Computed values

[r²SCAN] Cd1 N4 Zr6 (#63): modulus of rigidity = 100 GPa, modulus of elasticity in tension = 254 GPa
[r2SCAN+rVV10] K2BeSe2 (Ibam): total magnetic moment per atom = 0.00 μB/atom
[r2SCAN+D4] rhodium triiodide (#12): volume = 33.1 Å3/atom
[r²SCAN] B2 Hg1 O6 Ti1 (#148): bulk modulus = 147 GPa
[r²SCAN] Cu3 Nd1 S3 (#162): modulus of rigidity = 34 GPa, modulus of elasticity in tension = 91 GPa
[r²SCAN] Cr2Ni (P42/mnm): ρ = 7.31 g/cm3, energy relative to the most stable decomposition products = 111 meV/atom, crystal binding energy relative to isolated atoms = 3.76 eV per atom, total DOS at the Fermi energy = 0.80 per eV per atom
[r²SCAN] Fe2 Sc3 Si3 (#63): ρ = 4.29 g/cm3, energy relative to the most stable decomposition products = 4 meV/atom, crystal binding energy relative to isolated atoms = 5.10 eV per atom, total DOS at the Fermi energy = 0.35 per eV per atom
[r2SCAN+rVV10] ordered Hg0.5Cd0.5Te (#115): formation energy = -0.33 eV per atom
[a hybrid's calculation of manganese's light (HSE06 ΔSCF on r2SCAN+U's structure, scaled to measurement)] La2 O6 Sn1 Zn1 (#14): Mn²⁺ photoluminescence (PL) energy = 1.776 eV
[r2SCAN+rVV10] Cs2 F5 Sb1 (#63): volume = 20.4 Å3/atom
[RPBE] Cu2 Mg1 (#227): RPBE adsorption energy of H = -0.308 eV, DFT-RPBE CO adsorption energy = -0.86 eV, ΔE_H* − ΔE_CO* from RPBE = 0.55 eV
[r²SCAN] LaTmO3 (Pnma) (remark: without LO-TO splitting): ω_max(Γ) = 633 cm⁻¹
[r²SCAN] Cu2 Pb1 S4 Si1 (#154): minimum site-exchange energy of two unlike atoms = 1.30 eV
[r²SCAN] Zr2TlN MAX phase: bulk modulus = 139 GPa
[r2SCAN+U] braunite Mn7SiO12: formation energy = -2.23 eV per atom [experiment: formation enthalpy = -2.2076 eV/atom (braunite, 298.15 K)]
[r2SCAN+rVV10] Ti6AuZn (Pm-3): volume = 16.1 Å3/atom
[r2SCAN+U with 4 eV on Mn] MnWO4 (P2/c), (010) surface, on: cation, u: Mn 4: adsorption energy for CO bound to a cationic metal or metalloid centre = -0.33 eV, adsorption energy for H2O bound to a cationic metal or metalloid centre = -0.83 eV, adsorption energy difference (CO minus H2O) at a metal or metalloid cation site = 0.50 eV
[HSE06] Br7 Mg2 Rb3 (#139): calculated bandgap = 4.52 eV
[r²SCAN] B3 Ni4 (#62), (100) surface plane, spin polarization neglected: surface energy per unit area = 2.53 J m⁻²
[r2SCAN+U] indium orthovanadate (#63), (010) surface plane: surface energy per unit area = 0.87 J m⁻²
[r2SCAN+rVV10] hexagonal lithium zinc antimonide: total magnetic moment per atom = 0.00 μB/atom
[HSE06] cesium magnesium triiodide (#194): calculated bandgap = 4.06 eV [experiment: band gap = 4.8 eV (CsNiCl3 type, approximate value)]
[r²SCAN] Ir2 Li1 Pr2 (#71), neutral Ir vacancy (remark: 4f moments left out): total magnetic moment difference (cell with one vacancy minus perfect cell) = 0.00 μB
[r²SCAN] Nb1 Pt3 (#59): ρ = 17.93 g/cm3, energy relative to the most stable decomposition products = -78 meV/atom, total DOS at the Fermi energy = 0.56 per eV per atom